Simulation summary

formula	space group	system	method	result	measured
cesium hexafluorotantalate	R3̄m, #166	-	HSE06 hybrid DFT	volumetric mass density 4.327 g/cm3; ⟨dNN⟩ 2.089 Å; a-axis length 5.873 Å; lattice constant c 16.49 Å; average Cs-site bond length (12 nearest neighbors) 3.366 Å	-
GeSc₄Se₇	P3̄m1, #164	-	r2SCAN+rVV10	volumetric mass density 4.650 g/cm3; ⟨dNN⟩ 2.672 Å; a-axis length 3.881 Å; lattice constant c 22.05 Å; average Sc-site bond length (6 nearest neighbors) 2.733 Å	-
CdAsP	C2, #5	-	r2SCAN meta-GGA	volumetric mass density 5.062 g/cm3; ⟨dNN⟩ 2.384 Å; a-axis length 4.595 Å; b lattice parameter 11.17 Å; lattice constant c 6.010 Å; lattice parameter β (conventional cell) 111.8 deg	-
titanium digermanide	I4/mmm, #139	-	r2SCAN meta-GGA	volumetric mass density 6.655 g/cm3; ⟨dNN⟩ 2.753 Å; a-axis length 3.362 Å; lattice constant c 8.528 Å; average Ti-site bond length (10 nearest neighbors) 2.778 Å	TiGe2 (TiSi2 type, Fddd): density = 6.69 g/cm³ (X-ray)
Ag2B2S3Se	P1	P1 order with 40% unlike pairs	HSE06 hybrid DFT	volumetric mass density 5.111 g/cm3; ⟨dNN⟩ 2.106 Å; a-axis length 5.566 Å; b lattice parameter 5.759 Å; lattice constant c 9.867 Å	-
Sc₄FePt	P4/mmm, #123	-	DFT (PBEsol)	volumetric mass density 6.208 g/cm3; ⟨dNN⟩ 2.721 Å; a-axis length 3.154 Å; average Pt-site bond length (8 nearest neighbors) 2.776 Å	-
C₂₀F₁₈N₄	P1̄, #2	-	rVV10	volumetric mass density 2.125 g/cm3; ⟨dNN⟩ 1.345 Å; a-axis length 6.394 Å; b lattice parameter 8.986 Å; lattice constant c 9.353 Å; mean first-shell distance at the F site 1.353 Å	-
Ba₂LaCoO₆	Fm3̄m, #225	-	r2SCAN meta-GGA	volumetric mass density 6.448 g/cm3; ⟨dNN⟩ 2.129 Å; a-axis length 8.366 Å; average Co-site bond length (6 nearest neighbors) 1.862 Å	-
GaBr₂I	P6₃/mmc, #194	-	HSE06 hybrid DFT	volumetric mass density 3.399 g/cm3; ⟨dNN⟩ 2.823 Å; a-axis length 4.903 Å; lattice constant c 16.73 Å; average Ga-site bond length (6 nearest neighbors) 3.196 Å	-
3C-barium ruthenate	-	-	r2SCAN meta-GGA	volumetric mass density 7.301 g/cm3; ⟨dNN⟩ 2.178 Å; a-axis length 4.024 Å; average Ru-site bond length (6 nearest neighbors) 2.012 Å	a = 4.006 Å (powder X-ray diffraction)
Ni₅FeCo₄	P4/mmm, #123	-	DFT (PBEsol)	volumetric mass density 9.105 g/cm3; ⟨dNN⟩ 2.411 Å; a-axis length 2.922 Å; lattice constant c 12.50 Å; mean first-shell distance at the Ni site 2.500 Å	-
Pt₂CoNiAl₄	P4mm, #99	-	r2SCAN meta-GGA	volumetric mass density 9.872 g/cm3; ⟨dNN⟩ 2.542 Å; a-axis length 2.845 Å; lattice constant c 12.80 Å; average Pt-site bond length (14 nearest neighbors) 2.821 Å	-
V₄CrSe₄	I4/m, #87	-	r2SCAN meta-GGA	volumetric mass density 6.186 g/cm3; ⟨dNN⟩ 2.476 Å; a-axis length 8.984 Å; lattice constant c 3.803 Å; average Se-site bond length (6 nearest neighbors) 2.596 Å	-
TiPd₃	I4/mmm, #139	-	DFT (PBEsol)	volumetric mass density 10.49 g/cm3; ⟨dNN⟩ 2.739 Å; a-axis length 3.874 Å; lattice constant c 7.746 Å; average Ti-site bond length (12 nearest neighbors) 2.739 Å	-
SeOI₂	Pmmn, #59	-	rev-vdW-DF2	volumetric mass density 4.855 g/cm3; ⟨dNN⟩ 2.293 Å; a-axis length 4.067 Å; b lattice parameter 13.42 Å; lattice constant c 4.373 Å; mean first-shell distance at the Se site 1.645 Å	-
TiMnFePt	Pmmm, #47	-	DFT (PBEsol)	volumetric mass density 11.06 g/cm3; ⟨dNN⟩ 2.591 Å; a-axis length 3.387 Å; b lattice parameter 3.921 Å; lattice constant c 3.999 Å; average Fe-site bond length (12 nearest neighbors) 2.670 Å	-
HfZrSe6	Pm	-	r2SCAN+D3(BJ)	volumetric mass density 6.510 g/cm3; ⟨dNN⟩ 2.534 Å; a-axis length 5.410 Å; b lattice parameter 3.737 Å; lattice constant c 9.462 Å; lattice parameter β (conventional cell) 97.53 deg	-
Fe₂Pt₂CoNi₂	C2/m, #12	-	DFT (PBEsol)	volumetric mass density 13.24 g/cm3; ⟨dNN⟩ 2.531 Å; a-axis length 8.155 Å; b lattice parameter 3.647 Å; lattice constant c 5.772 Å; lattice parameter β (conventional cell) 97.77 deg	-
SnPbGe₂	Cm, #8	-	r2SCAN meta-GGA	volumetric mass density 6.478 g/cm3; ⟨dNN⟩ 2.682 Å	-
L12 NbRu₃	-	uniaxial [110] strain of +2.4%	r2SCAN meta-GGA	volumetric mass density 11.20 g/cm3; ⟨dNN⟩ 2.737 Å; minimum first-shell distance around Nb 2.737 Å; first-shell Nb bond distance (max.) 2.806 Å; ⟨ε⊥⟩ -0.708 %	-
Y2Co4Si3P	P4mm	spins alternating (001) planes	DFT (PBEsol)	volumetric mass density 6.288 g/cm3; ⟨dNN⟩ 2.379 Å	-
Pt₂Ag	Cmmm, #65	-	r2SCAN meta-GGA	volumetric mass density 17.42 g/cm3; ⟨dNN⟩ 2.783 Å; a-axis length 3.965 Å; b lattice parameter 11.85 Å; lattice constant c 4.044 Å	-
Sn6AlGaN2	Amm2	-	r2SCAN meta-GGA	volumetric mass density 6.772 g/cm3; ⟨dNN⟩ 2.522 Å; a-axis length 9.934 Å; b lattice parameter 3.250 Å; lattice constant c 12.71 Å; average Sn-site bond length (2 nearest neighbors) 2.421 Å	-
Hf2IrRhPd2Ga2	P-4m2	-	r2SCAN meta-GGA	volumetric mass density 13.16 g/cm3; ⟨dNN⟩ 2.737 Å; a-axis length 4.429 Å; lattice constant c 6.457 Å; average Pd-site bond length (8 nearest neighbors) 2.741 Å	-
AuAlS₂	P4₂/m, #84	-	HSE06 hybrid DFT	volumetric mass density 4.063 g/cm3; ⟨dNN⟩ 2.288 Å; a-axis length 6.263 Å; lattice constant c 6.003 Å	-
ZrCo₂	Fd3̄m, #227	-	DFT (PBEsol)	volumetric mass density 8.823 g/cm3; ⟨dNN⟩ 2.543 Å; a-axis length 6.803 Å; average Zr-site bond length (16 nearest neighbors) 2.852 Å	density = 8.46 g/cm³, a = 6.9 Å (C15)
SbAlPAs	I4₁md, #109	-	r2SCAN meta-GGA	volumetric mass density 5.198 g/cm3; ⟨dNN⟩ 2.619 Å; a-axis length 5.473 Å; lattice constant c 10.86 Å; average Sb-site bond length (5 nearest neighbors) 2.740 Å	-
MgPd₅Al₂	I4/mmm, #139	-	r2SCAN meta-GGA	volumetric mass density 8.613 g/cm3; ⟨dNN⟩ 2.626 Å; a-axis length 4.086 Å; lattice constant c 14.09 Å; average Al-site bond length (12 nearest neighbors) 2.676 Å	-
LiAg₂TaSe₄	P4̄2m, #111	-	DFT (PBEsol)	volumetric mass density 5.206 g/cm3; ⟨dNN⟩ 2.499 Å; a-axis length 6.030 Å; lattice constant c 6.312 Å; average Ta-site bond length (4 nearest neighbors) 2.444 Å	-
Cd2GaBiO6	R3	-	DFT (PBEsol)	volumetric mass density 8.091 g/cm3; ⟨dNN⟩ 2.057 Å; a-axis length 5.524 Å; lattice constant c 13.96 Å; average Cd-site bond length (6 nearest neighbors) 2.343 Å	-
AuHg₂GaS₄	I4̄2m, #121	-	DFT (PBEsol)	volumetric mass density 7.089 g/cm3; ⟨dNN⟩ 2.398 Å; a-axis length 5.731 Å; lattice constant c 11.36 Å; average Au-site bond length (4 nearest neighbors) 2.489 Å	-
LaFeSi	P4/nmm	-	DFT (PBEsol)	volumetric mass density 6.435 g/cm3; ⟨dNN⟩ 2.531 Å; a-axis length 4.050 Å; lattice constant c 7.012 Å; average Fe-site bond length (4 nearest neighbors) 2.305 Å	a = 4.062, c = 7.179 Å (PbFCl type)